Simulation summary

AgCuTlInSe4 in I-4, #82 / WC / volume: 26.2 Å³/atom
LaPdMnGe2 in I-4m2, +2% biaxial strain in the (110) plane / GAM / volume: 20.7 Å³/atom
ordered Hf0.5Ti0.5GeO4 in I-4, #82, external pressure of 2 GPa / vdW-DF3-opt1 / volume: 9.8 Å³/atom
InMnVBr6 in P312, #149 / DFT-PBEsol / volume: 29.1 Å³/atom
ScZrCoZn in P4mm, #99 / DFT-r2SCAN / volume: 17.3 Å³/atom
LaGa3 in Pmmn, #59 / DFT-HSE06 / volume: 21.7 Å³/atom
LaRhPt in Imma, #74 / optB88-vdW / volume: 19.9 Å³/atom
Hf2CB in I41/amd, #141 / DFT-PBEsol / volume: 12.9 Å³/atom
Sr4As2ClBr in P2/m, +1% biaxial strain in the (100) plane / DFT-r2SCAN / volume: 32.7 Å³/atom
ordered AlP0.2As0.8 in I-4, #82 / GFN1-xTB (tight binding) / volume: 21.6 Å³/atom
ScZr2Mg in I-4m2, #119 / DFT-PBEsol / volume: 21.9 Å³/atom
vanadium(V) fluoride in Cc, #9, external pressure of 0.5 GPa / HSE06+D3(BJ) / volume: 14.3 Å³/atom [observed: VF5 (Pnma) at ambient pressure: volume = 14.16 Å³/atom (diffraction)]
TaNi2Cu in I-4m2, #119 / SevenNet-l3i5 (machine-learned potential) / volume: 12.7 Å³/atom
Pd2AgZn in Fm-3m, #225, external pressure of 8 GPa / MS2 / volume: 14.1 Å³/atom
KAg3HfSe4 in P-43m, #215 / PET-OMat-S (machine-learned potential) / volume: 31.0 Å³/atom
Ru2CoAl4 in R-3m, #166, [11-20] axis strained uniaxially by -1% / SOGGA / volume: 13.9 Å³/atom
BaCaTiSnO6 in F-43m, #216 / HISS / volume: 12.5 Å³/atom
rubidium bisulfide in Cmcm, #63, P = 3 GPa, initial space group Ama2 / DFT-PBEsol / volume: 20.8 Å³/atom
Ag2CaGeCl6 in R3, #146 / MACE-MPA-0 (machine-learned potential) / volume: 26.1 Å³/atom
Cu2GaBSe4 in I-4, #82 / DFT-r2SCAN / volume: 19.3 Å³/atom
Nb5Pb in Cmmm, #65 / DFT-r2SCAN / volume: 18.9 Å³/atom
Cd4Al2AsPN8 in Pm, #6 / DFT (LDA) / volume: 12.2 Å³/atom
SrRuZnH6 in R3m, #160 / WC / volume: 10.5 Å³/atom
CsRbGeBr4 in I4mm, #107 / DFT-r2SCAN / volume: 38.0 Å³/atom
EuSb2O4I in P4/mmm, #123 / MACE-MPA-0 (machine-learned potential) / volume: 18.2 Å³/atom
Ba2Au4ZnGaIn2 in C222, #21, (001) biaxial strain, ε = -1% / DFT-PBEsol / volume: 23.8 Å³/atom
In4NPSb2 in I-4, #82 / DFT (LDA) / volume: 25.7 Å³/atom
B4P2AsSb in Amm2 / PET-OMat-S (machine-learned potential) / volume: 13.8 Å³/atom
NbZrS2Te2 in Cm, #8 / r2SCAN+D3(BJ) / volume: 25.0 Å³/atom
WHfMo2S8 in P-6m2, #187 / rev-vdW-DF2 / volume: 18.9 Å³/atom
Ta2V3 in Fmmm, #69 / DFT-HSE06 / volume: 15.2 Å³/atom
spinel magnesium indium selenide / DFT-HSE06 / volume: 25.9 Å³/atom